Computed values

Cs2AuF4 (I4/mmm)
functional: DFT-PBEsol
lattice parameter a: 4.685 angstrom
c: 13.79 angstrom
mass density: 5.911 g/cm3
average nearest-neighbor distance: 2.392 angstrom

SnSi5 (P3m1)
functional: rSCAN
mean atomic volume: 22.3 Å³ per atom

ordered Hg0.5Zn0.5S0.5Se0.5 (R3m), uniaxially strained by -2.4% along [0001]
functional: DFT-PBEsol
mean atomic volume: 23.6 Å³ per atom

BaTaO3 (Pm-3m), with the lattice vectors of BaPaO3
functional: DFT-r2SCAN
density of states N(E) averaged over approximately E_F ± 0.2 eV: 0.361 states/eV per atom

ordered Al1.5Ga0.5O3 (R-3), (0001) biaxial strain, ε = -2%
functional: HSE06@PBE
theoretical energy band gap: 7.01 eV
measured: Al1.5Ga0.5O3 (alloy, R-3c): band gap 7.88 eV (film, XPS energy-loss onset)

AlGa5N6 (Amm2), pressure: 1 GPa
functional: vdW-DF-cx
theoretical energy band gap: 1.36 eV

barium copper sulfur fluoride (P4/nmm)
functional: DFT-PBEsol
frequency of the lowest Γ-point optical mode (negative values denote imaginary frequencies): 54.69 cm^-1
ε_∞ (isotropic average): 5.748
n_∞ (orientational average): 2.398

rutile TiO2 (P42/mnm)
functional: DFT (LDA)
mean atomic volume: 10.1 Å³ per atom
measured: volume 10.41 Å³/atom (diffraction)

Ba2SnTiO6 (Fm-3m), +2% biaxial strain in the (001) plane
functional: DFT-PBE
mass density: 6.307 g/cm3
average nearest-neighbor distance: 2.195 angstrom
shortest Ti nearest-neighbour distance: 1.966 angstrom
maximum first-shell bond length around titanium: 2.038 angstrom
strain along the (001) plane normal: -1.294 %

BiGaO3 (R3c), (0001) biaxial strain, ε = -2.25%
functional: DFT-PBEsol
strain along the (0001) plane normal: 1.521 %

Sc2Ge2Te5 (P-3m1), (0001) biaxial strain, ε = -0.75%
functional: DFT (LDA)
E_strain: 0.929 meV/atom
half-trace of the in-plane stress tensor (compression negative): -0.737 GPa

Bi4NO4I (C2/m)
functional: DFT-PBEsol
electron band mass: 0.22 mₑ

Cd2BeS2Se (Imm2)
functional: PET-MAD-S 1.6 (machine-learned potential)
frequency of the lowest Γ-point optical mode (negative values denote imaginary frequencies): 57.08 cm^-1

Cu2Co3Ni3 (P4mm)
functional: EAM (force field)
c44: 108.9 GPa
Hill-averaged Poisson ratio: 0.312
longitudinal wave velocity of the polycrystalline aggregate: 5.453 km/s
polycrystalline transverse sound velocity: 2.851 km/s
elastic Debye temperature θ_D: 424.3 K

InGaSe3 (P63/mmc)
functional: MACE-MPA-0 (machine-learned potential)
K_0: 54 GPa

CaZnO2 (P3m1), (11-20) plane strained biaxially by -4.5%, remaining dimensions unchanged
functional: MACE-MPA-0 (machine-learned potential)
E_strain: 39.18 meV/atom
half-trace of the in-plane stress tensor (compression negative): -10.05 GPa

Ca2MgPbGe2 (P-4m2), (110) biaxial strain, ε = +1.2%
functional: MACE-MPA-0 (machine-learned potential)
E_strain: 1.914 meV/atom
half-trace of the in-plane stress tensor (compression negative): 0.880 GPa

Zr4Al3 (P6/mmm)
functional: DFT-r2SCAN
lattice parameter a: 5.439 angstrom
c: 5.383 angstrom
mass density: 5.368 g/cm3
average nearest-neighbor distance: 2.793 angstrom
shortest Zr nearest-neighbour distance: 2.580 angstrom
maximum first-shell bond length around zirconium: 3.395 angstrom
measured: a = 5.433, c = 5.39 Å (Z), density 5.3 g/cm³ (theoretical density)

Pt2SeTe3 (P1)
functional: rev-vdW-DF2
mean atomic volume: 24.8 Å³ per atom

CaRhO3 (Cmcm)
functional: DFT-PBEsol
E_f: -1.83 eV/atom

ordered In1.5Al0.5O3 (Cm)
functional: HSE06@PBE
theoretical direct gap E_g,dir: 2.931 eV

GeBi2Sb2I2 (R-3m)
functional: DFT (LDA)
harmonic mean of the directional hole effective masses: 0.071 mₑ

chromium(III) fluoride (R-3c), (0001) biaxial strain, ε = +3.6%
functional: PBEsol+U
magnetic moment: 0.75 μB per atom

Sr2ZrSnO6 (P4/m)
functional: DFT-PBEsol
harmonic mean of the directional hole effective masses: 1.125 mₑ